We ran evGW@r²SCAN on monoclinic C7H8N4S (P21) (under 2 GPa) and found that its computed band gap is 4.98 eV.
We ran DFT-PBEsol on orthorhombic MnFe5Pd2 (Pmmm) (biaxial ε∥ = +1%, (001) plane) and found that its volume is 12.6 Å³ per atom.
We ran G0W0+BSE on monoclinic C2H6Zn (P21/c) (under 4 GPa) and found that its binding energy of the lowest direct exciton is 0.903 eV and its refractive index at 589 nm with excitons is 1.944.
When cubic TiCo2Ge (Pm-3m) is calculated with DFT-r2SCAN, the density of states within about 0.4 eV of the Fermi level is 0.358 states/eV per atom, the spin polarisation near the Fermi level is 79.66 %, the largest spin moment on one atom is 1.199 μB and the energy relative to the Fm-3m order is 190.5 meV/atom.
When orthorhombic In3As2Sb (Immm) (biaxial ε∥ = +1%, (001) plane) is calculated with DFT-r2SCAN, the longest distance from As to its first shell of neighbours is 2.963 Å and the strain normal to the (001) plane is -0.966 %.
When monoclinic Fe7Ni (P2/m) is calculated with DFT-r2SCAN, the density of states within about 0.2 eV of the Fermi level is 0.523 states/eV per atom, the spin polarisation near the Fermi level is -51.76 % and the largest spin moment on one atom is 2.724 μB.
When delafossite AgAlO2 (R-3m) is calculated with SevenNet-0 (machine-learned potential), the volume is 11.4 Å³ per atom. Experimentally, AgAlO2 (P63/mmc) has a volume of 11.09 Å³/atom (diffraction).
When orthorhombic Ag2SiSeTe2 (Cmc21) (biaxial ε∥ = -1.6%, (100) plane) is calculated with DFT-PBEsol, the hole mass (harmonic mean over directions) is 0.496 m_e, the energy relative to the unstrained cell is 2.998 meV/atom and the mean in-plane stress, positive in tension is -1.067 GPa.
We ran DFT-r2SCAN on tetragonal Ti10Mn8FeRu (I4/mmm) (remark: doubtful) and found that its density of states within about 0.4 eV of the Fermi level is 0.813 states/eV per atom, its spin polarisation near the Fermi level is -63.35 % and its largest spin moment on one atom is 2.156 μB.
When tetragonal Ca2In (I4/mmm) is calculated with DFT-r2SCAN (remark: doubtful), the density of states within about 0.2 eV of the Fermi level is 0.611 states/eV per atom and the energy relative to the P-62m structure is 48.19 meV/atom.
We ran DFT-PBEsol on cubic VCrMnGe (F-43m) (under uniaxial strain of -3.6% in the [110] direction) (remark: doubtful) and found that its density is 8.105 g/cm³, its mean distance to the nearest neighbour is 2.450 Å, its shortest distance from Cr to its first shell of neighbours is 2.456 Å, its longest distance from Cr to its first shell of neighbours is 2.515 Å and its mean transverse strain is 1.264 %.
When monoclinic Cu3AsTe4 (Pm) is calculated with DFT (LDA), the density of states within about 0.2 eV of the Fermi level is 0.547 states/eV per atom.